According to HSE06@PBE, aluminum phosphate (AlPO4) [I-4] (+2.4% [110] uniaxial strain, lateral dimensions fixed) has a theoretical band gap of 7.47 eV. Measurements on unstrained AlPO4 (phase not stated) find an optical gap of 8.1 eV. According to mBJ, KLaZr2O6 (potassium lanthanum zirconium oxide) [Pmm2] has a theoretical band gap of 3.71 eV. According to GW (G0W0@PBE), fluorite calcium fluoride (+1.5% uniaxial deformation along [110]) has a theoretical band gap of 10.47 eV. As measured, unstrained CaF2 (Fm-3m) has a band gap of 12.1 eV (bulk). At the DFT-LDA level, IrPt2Te6 (iridium platinum telluride) [C2/m] shows a theoretical band gap of 0.00 eV. According to DFT (PBEsol), HZO (HfZrO4) [P-4m2] (-0.5% (110) biaxial strain) has a theoretical band gap of 4.25 eV. According to r2SCAN+D3(BJ), NbNBr [Pmn21] has a theoretical band gap of 0.00 eV. At the HSE06@PBE level, Rb3HI2 [P4/mmm] shows a theoretical band gap of 4.18 eV. At the HSE06 hybrid DFT level, BaCd2P2 [P-3m1] shows a theoretical band gap of 1.40 eV. In experiments on it, the band gap is 1.51 eV (extrapolated with Varshni's formula, for 0 K, by photoluminescence). According to GLLB-SC, Y3GaN4 [P3m1] (at 8 GPa) has a theoretical band gap of 1.86 eV. According to TPSS, PtWSe4 (platinum tungsten selenide) [P3m1] has a theoretical band gap of 0.00 eV. According to DFT (PBEsol), a 2D slab of NbReS4 (niobium rhenium sulfide) (biaxial strain ε∥ = +0.8%) has a theoretical band gap of 1.04 eV. According to HSE06@PBE, MgCd2Se3 (magnesium cadmium selenide) [P63mc] has a theoretical band gap of 1.79 eV.